{"compound": "L11 PtCu", "system": "under 6 GPa", "method": "DFT (r2SCAN)", "theoretical band gap [eV]": 0.0}
{"compound": "beta-molybdenum diboride", "method": "DFT-PBEsol", "lattice constant a [Å]": 3.000, "lattice constant c [Å]": 20.79, "density [g/cm³]": 7.226, "mean distance to the nearest neighbour [Å]": 1.929, "lab value": "a = 3.012, c = 20.94 Å (powder XRD), density 7.12 g/cm³ (rhomb)"}
{"compound": "L12 Ni3Sn", "method": "DFT-PBEsol", "bulk modulus [GPa]": 189}
{"compound": "rhombohedral potassium lanthanum sulfide (KLaS2)", "space_group": "R-3m, rhombohedral", "system": "(0001)-plane biaxial strain: +1.5%", "method": "DFT-PBEsol", "strain normal to the (0001) plane [%]": -1.253}
{"compound": "B1 lithium hydride", "method": "DFT-PBE", "bulk modulus [GPa]": 37, "lab value": "bulk modulus 32.35 GPa (single crystal, 298 K, 7Li isotope, adiabatic)"}
{"compound": "cubic ordered PbTe0.25Se0.75", "space_group": "Pm-3m, cubic", "method": "PET-OMAD-S (machine-learned potential)", "elastic Debye temperature [K]": 171.2}
{"compound": "Heusler NbNi2Ga", "space_group": "Fm-3m, cubic", "method": "DFT-PBEsol", "bulk modulus [GPa]": 205}
{"compound": "tetragonal ordered Sc0.75Al0.25N", "space_group": "I4/mmm, tetragonal", "system": "(001)-plane biaxial strain: +0.5%", "method": "optB88-vdW", "hole mass (harmonic mean over directions) [m_e]": 0.349}
{"compound": "alpha-germanium monotelluride", "space_group": "R3m, rhombohedral", "system": "(0001)-plane biaxial strain: +2%", "method": "DFT-PBEsol", "mean electron effective mass [m_e]": 0.13}
{"compound": "SnSi3", "space_group": "Fmm2", "system": "+0.5% biaxial strain in the (001) plane", "method": "DFT (r2SCAN)", "energy relative to the unstrained cell [meV/atom]": 0.515, "mean in-plane stress, positive in tension [GPa]": 0.668}
{"compound": "rutile stannic oxide", "system": "(001)-plane biaxial strain: -1%", "method": "DFT-PBEsol", "bulk modulus [GPa]": 206, "lab value": "unstrained SnO2 (P42/mnm): bulk modulus 203 GPa (polycrystal, 293 K, adiabatic)"}
{"compound": "magnesite (magnesium carbonate)", "system": "(0001) biaxial strain, ε∥ = +1%, ε⊥ = 0", "method": "DFT-PBEsol", "mean distance to the nearest neighbour [Å]": 1.459, "shortest distance from C to its first shell of neighbours [Å]": 1.295, "longest distance from C to its first shell of neighbours [Å]": 1.295}
{"compound": "tetragonal ordered Ge0.5Si0.5C", "space_group": "P-4m2, tetragonal", "method": "DFT-PBEsol", "volume [Å³/atom]": 11}
{"compound": "B3 magnesium sulphide", "method": "DFT (LDA)", "longitudinal speed of sound in a polycrystal [km/s]": 6.368, "transverse speed of sound in a polycrystal [km/s]": 2.964, "elastic Debye temperature [K]": 355.4}
{"compound": "CsCl-type ruthenium aluminide", "system": "(001)-plane biaxial strain: -1%", "method": "DFT (r2SCAN)", "volume [Å³/atom]": 13, "lab value": "unstrained RuAl (Pm-3m): volume 13.39 Å³/atom (diffraction)"}
{"compound": "hexagonal YAuGa", "space_group": "P63/mmc, hexagonal", "method": "DFT-PBE", "volume [Å³/atom]": 21}
{"compound": "moissanite-6H (silicon carbide)", "system": "initial symmetry P63mc, configuration 2", "method": "DFT-PBEsol", "remark": "doubtful: the k-mesh, or the interpolation on it, may be too coarse", "mean lattice thermal conductivity at 300 K [W/(m K)]": 365.9, "lattice thermal conductivity along the c axis at 300 K [W/(m K)]": 267.2, "mean lattice thermal conductivity at 300 K with a single isotope of each element [W/(m K)]": 412.2, "lab value": "thermal conductivity 4.9 W/(cm K) (6H, 300 K), thermal conductivity 273 W/(m K) (6H, single crystal, along c, 300 K, semi-insulating)"}
{"compound": "bcc vanadium", "system": "(110)-plane biaxial strain: +0.75%", "method": "optB88-vdW", "density of states within about 0.2 eV of the Fermi level [states/eV per atom]": 1.823, "mean Fermi velocity [10⁵ m/s]": 3.898, "energy relative to the unstrained cell [meV/atom]": 0.561, "mean in-plane stress, positive in tension [GPa]": 0.826}
{"compound": "2H-tin(IV) sulfide", "method": "PET-OMat-S+D3(BJ) (machine-learned potential)", "remark": "without LO-TO splitting", "highest zone-center phonon frequency [cm-1]": 337, "lab value": "highest zone-centre phonon 339 cm⁻¹ (single crystal, room-temperature far-infrared reflectivity)"}
{"compound": "hcp Mg", "space_group": "P63/mmc", "method": "RPBE", "resistivity times mean free path, ρλ (in the basal plane) [10⁻¹⁶ Ω m²]": 10.28, "resistivity times mean free path, ρλ (along c) [10⁻¹⁶ Ω m²]": 9.170}
{"compound": "CdSe", "space_group": "Fm-3m", "method": "PBE+D3", "formation energy [eV/atom]": -0.5, "lab value": "CdSe (hexagonal, P63mc): formation enthalpy -136 kJ/mol"}
{"compound": "tetragonal barium peroxide", "space_group": "I4/mmm, tetragonal", "system": "(001) biaxial strain, ε∥ = +2.4%, ε⊥ = 0", "method": "DFT (r2SCAN)", "energy relative to the unstrained cell [meV/atom]": 10.32, "mean in-plane stress, positive in tension [GPa]": 4.247}
{"compound": "B2 PdMg", "method": "SevenNet-0 (machine-learned potential)", "volume [Å³/atom]": 16, "lab value": "volume 15.78 Å³/atom (diffraction)"}
{"compound": "L12 LiAl3", "method": "DFT-PBEsol", "volume [Å³/atom]": 16}